First-principles data

Within PBEsol+DMFT, CoCu5 in C2/m (lattice fixed to that of CoNi5) is found to have a theoretical band gap E_g of 0.00 eV. Fe-langasite Ba3Fe3Si2TaO14 (120° spin configuration) was studied in HSE, where its theoretical band gap E_g equals 4.23 eV. Within DD-RSH-CAM, Ca2TiO4 in P4_122 is found to have a theoretical band gap E_g of 6.56 eV. Within GGA-PBEsol, CrPd9Au2 in P4/mmm is found to have a theoretical band gap E_g of 0.00 eV. Within B1WC, cubic antiperovskite Ca3GeO is found to have a theoretical band gap E_g of 0.64 eV. In experiments on Ca3GeO (Imma), the band gap is 0.8 eV (powder, diffuse reflectance). Within GGA-PBEsol, BiY2FeO6 in R3 (remark: not the ground state; doubtful: two programs disagree under PBEsol) is found to have a theoretical band gap E_g of 0.60 eV. BiGaCl6 in R-3 (on the lattice of BiAlCl6) was studied in HSE, where its theoretical band gap E_g equals 3.60 eV. lead(II) zirconate (PbZrO3) in Amm2 (applied [100]–[010] shear of +3%) was studied in RS-DDH+SOC, where its theoretical band gap E_g equals 3.66 eV. Within r²SCAN, wolframite-type magnesium wolframate (biaxial ε_∥ = -0.5%, (001) plane) is found to have a theoretical band gap E_g of 3.73 eV. Measurements on MgWO4 (P2/c) find an optical gap of 4.17 eV (at an unstated temperature, by ultraviolet–visible spectroscopy, on a sample made by solid-state reaction). MgZn4Se4Te in Imm2 (biaxial ε_∥ = -1.2%, (001) plane) was studied in HSE, where its theoretical band gap E_g equals 2.20 eV. lithium gallium disulfide (LiGaS2) in P-4m2 was studied in GGA-PBEsol, where its theoretical band gap E_g equals 2.11 eV. When LiGaS2 (orthorhombic Pna21) is measured, the band gap is 4.15 eV (single crystal, optical absorption). B8P6SbAs in Amm2 was studied in TM, where its theoretical band gap E_g equals 0.98 eV. Within HSE, fluorite-type silicon(IV) oxide is found to have a theoretical band gap E_g of 3.61 eV. In the lab, SiO2 (phase not stated) shows a band gap of 8.6 eV. Within AM05, CuZrP2 in P4/nmm is found to have a theoretical band gap E_g of 0.00 eV. TiNiPb in F-43m (lattice fixed to that of TiPtPb) was studied in HSE, where its theoretical band gap E_g equals 0.40 eV. MgBi2N in P6_3/mmc was studied in LAK, where its theoretical band gap E_g equals 0.00 eV. Within HSE, SrVF6 in R-3m (spins alternating (10-10) planes) is found to have a theoretical band gap E_g of 3.33 eV. Within TPSS, CdH12TeO9 in R3 (at 3 GPa) is found to have a theoretical band gap E_g of 4.72 eV. Rh7Ag in Fm-3m was studied in vdW-DF3-opt2, where its theoretical band gap E_g equals 0.00 eV. GeSi6C in Amm2 (+1.5% uniaxial deformation along [001]) was studied in rSCAN, where its theoretical band gap E_g equals 0.00 eV. Within GGA-PBEsol, Sc5IrGa2 in I4/mmm is found to have a theoretical band gap E_g of 0.00 eV. Within vdW-DF-C09, Ga4N2PSb in R3m (lattice fixed to that of Al4N2PSb) is found to have a theoretical band gap E_g of 0.00 eV. ZrMnGe in P-62m (lattice fixed to that of TaMnGe) was studied in GGA-PBEsol, where its theoretical band gap E_g equals 0.00 eV. Ba2ZnCd in Imm2 was studied in HSE12s+SOC, where its theoretical band gap E_g equals 0.00 eV.